Sc2Ir3PdSi4 [P-4m2] was studied in r²SCAN, where its lowest zone-center optical phonon frequency (negative if imaginary) equals 58.61 cm⁻¹.

CaYB2Se6 [R-3] was studied in SevenNet-0 (machine-learned potential), where its bulk modulus B equals 36 GPa.

L12 TaCo3 [Pm-3m] (-3% uniaxial strain along [111]) was studied in PBEsol, where its volume equals 11 Å³ per atom. As measured, unstrained TaCo3 (Pm-3m) has a volume of 12.36 Å³/atom (diffraction).

CSe2 (carbon diselenide) [Cmce] (at 3 GPa) was studied in HSE06+D3, where its relative enthalpy ΔH vs. the P42/mnm polymorph equals -34.83 meV atom⁻¹.

Within PBEsol, Ga4Al4P5As3 [Pmm2] is found to have an εs of 12.

Within SevenNet-0 (machine-learned potential), Ag7In [Fm-3m] is found to have a shear modulus (VRH average) of 14.53 GPa, a Hill-averaged Young's modulus of 41.28 GPa, an elastic modulus C11 of 100.0 GPa, an elastic modulus C12 of 79.34 GPa, an elastic modulus C44 of 18.26 GPa and a Poisson's ratio from the Hill-averaged bulk and shear moduli of 0.420.

Within SOGGA, MnNi5Ga4 [P4/mmm] is found to have a magnetic moment of 0.4 μ_B/atom.

Within HSE06, In4P3As [R3m] is found to have a theoretical Eg (direct) of 0.998 eV and a hole eff. mass (directional harmonic avg.) of 0.162 m₀.